Calculated properties

MACE-MPA-0 (machine-learned potential) gives Mg4PdPtCu6 (R-3m) (1 + 1 superlattice) a polycrystalline shear modulus in the Voigt-Reuss-Hill approximation of 44.81 GPa, a Young's modulus (Voigt–Reuss–Hill average) of 116.9 GPa, a stiffness matrix element C11 of 161.3 GPa, a stiffness matrix element C12 of 66.72 GPa, a stiffness matrix element C13 of 64.88 GPa and a stiffness matrix element C33 of 182.2 GPa.
PBEsol gives ZnAuAgGeTe4 (I-4) (superlattice, 1/1 stacking) an average volume per atom of 29 Å³/atom.
HSE06+D3(BJ) gives NbS2 (P63/mmc) an electronic DOS in a window of about ±0.4 eV centered on the Fermi energy of 0.465 states/eV per atom.
PET-OMat-S (machine-learned potential) predicts that W4TaZrHf2Si4 (Aem2) (superlattice, 2/2 stacking) has a bulk modulus B0 of 203 GPa.
PBEsol predicts that Co2Cr2SiGe (P-6m2) (superlattice, 1/1 stacking) has an electronic DOS in a window of about ±0.4 eV centered on the Fermi energy of 1.085 states/eV per atom, a spin polarisation in the vicinity of the Fermi level of 25.89 % and a highest spin moment of any atom of 1.510 Bohr magnetons.
MACE-MPA-0+D3(BJ) (machine-learned potential) predicts that ordered In0.5Ga0.5P (P3m1) (superlattice, 3/3 stacking) has a bulk modulus B0 of 74 GPa.
optB88-vdW predicts that AgAuIn4 (P-6m2) (1 + 1 superlattice) has a calculated band-gap energy of 0.0 eV.
PET-OMAD-S (machine-learned potential) predicts that Y2C3N6 (C2/m) has an average volume per atom of 12 Å³/atom.
r²SCAN predicts that Cd2OTe (I-42d) (remark: doubtful: the gap is so narrow that the bands may be crossed or inverted) has a calculated band-gap energy of 0.1 eV.
SOGGA predicts that IrGe (P63/mmc) has an electronic DOS in a window of about ±0.4 eV centered on the Fermi energy of 0.355 states/eV per atom, a polycrystalline shear modulus in the Voigt-Reuss-Hill approximation of 71.27 GPa, a Young's modulus (Voigt–Reuss–Hill average) of 192.7 GPa, a stiffness matrix element C11 of 255.0 GPa, a stiffness matrix element C12 of 194.5 GPa and a stiffness matrix element C13 of 160.2 GPa.
SevenNet-l3i5 (machine-learned potential) gives NdYGa4Sb2 (P4/mmm) (1 + 1 superlattice) a bulk modulus B0 of 55 GPa.
In the lab, ZnSe (F-43m) shows a volume of 22.55 Å³/atom (diffraction). LDA gives rock-salt ZnSe an average volume per atom of 18 Å³/atom.
M06 gives BiSbNb2O8 (Cm) (superlattice, 1/1 stacking) a calculated band-gap energy of 3.8 eV.
PBEsol gives PdNb5 (P4/mmm) an electronic DOS in a window of about ±0.4 eV centered on the Fermi energy of 1.037 states/eV per atom.
vdW-DF-cx gives Mn2HfAsP (P4/mmm) (superlattice, 1/1 stacking) (remark: doubtful: it includes the strain energy of another functional's geometry) a formation enthalpy of -0.5 eV atom⁻¹.
HSE06 gives Pb3In3Ir4 (P2/m) (superlattice, 1/1 stacking) a calculated band-gap energy of 0.0 eV.
HSE06 predicts that MgCd2Se2Te (Imm2) has a mass density of 4.887 g/cm³, a mean nearest-neighbour distance of 2.665 Å, a lattice constant a of 4.419 Å, a unit-cell parameter b of 4.421 Å, a c-axis lattice parameter of 18.60 Å and an average distance d_avg from Mg to the 4 nearest atoms of 2.687 Å.
PBEsol gives CoCuAuNi2 (Pmn21) (2 + 2 superlattice) an average distance d_avg from Cu to the 12 nearest atoms of 2.573 Å.
HSE03 predicts that CdZnC2N4 (P-3m1) (superlattice, 3/3 stacking) has a calculated band-gap energy of 3.3 eV.
PBEsol gives Ni2CaGeSi (P4/nmm) a formation enthalpy of -0.6 eV atom⁻¹.
HSE06 predicts that AlB2-type VB2 has an electronic DOS in a window of about ±0.4 eV centered on the Fermi energy of 0.287 states/eV per atom.
MS1 predicts that Sr2Ba2SeSTe2 (Pmm2) (superlattice, 1/1 stacking) (remark: doubtful) has an electron band mass of 0.41 m_0.
vdW-DF3-opt1 gives Zr2Al3 (Fdd2) an electronic DOS in a window of about ±0.4 eV centered on the Fermi energy of 0.603 states/eV per atom.
When In2Ag (I4/mcm) is measured, the volume is 22.17 Å³/atom (diffraction). r²SCAN predicts that In2Ag (P63/mmc) has an average volume per atom of 23 Å³/atom.
WC predicts that Cu2PtAg (P2/m) (superlattice, 1/1 stacking) has a calculated band-gap energy of 0.0 eV.
PET-OMat-S (machine-learned potential) gives Be4CoAl (F-43m) an average volume per atom of 9 Å³/atom.
AM05 predicts that CoPdB2 (P21/c) (2 + 2 superlattice) (remark: doubtful: it includes the strain energy of another functional's geometry) has a formation enthalpy of -0.2 eV atom⁻¹.
Experiment gives CdS (P63mc) a shear modulus of 15 GPa (hexagonal, polycrystal, 293 K), a Young's modulus of 45 GPa, a C11 of 88.4 GPa (greenockite, single crystal), a C12 of 52.1 GPa (hexagonal (6mm), single crystal), a C13 of 46.2 GPa (hexagonal, single crystal) and a C33 of 93.8 GPa (wurtzite, 300 K). Stillinger-Weber (force field) predicts that wurtzite CdS (P63mc) has a polycrystalline shear modulus in the Voigt-Reuss-Hill approximation of 41.72 GPa, a Young's modulus (Voigt–Reuss–Hill average) of 102.0 GPa, a stiffness matrix element C11 of 118.8 GPa, a stiffness matrix element C12 of 34.38 GPa, a stiffness matrix element C13 of 30.01 GPa and a stiffness matrix element C33 of 123.2 GPa.
LDA+U gives ZnMnSr2O2SeS (P3m1) (superlattice, 1/1 stacking) an electron band mass of 0.20 m_0.
LDA gives CoMnN2 (P-4m2) (superlattice, 4/4 stacking) (remark: doubtful: it includes the strain energy of another functional's geometry) a formation enthalpy of -0.6 eV atom⁻¹.
PET-OMat-S (machine-learned potential) gives CuLiLa2Sr2S2Te4 (Amm2) (superlattice, 1/1 stacking) a formation enthalpy of -1.5 eV atom⁻¹.
HISS gives delafossite ScAgO2 (R-3m) (remark: doubtful) a mh* (harmonic average over directions) of 0.728 m_0.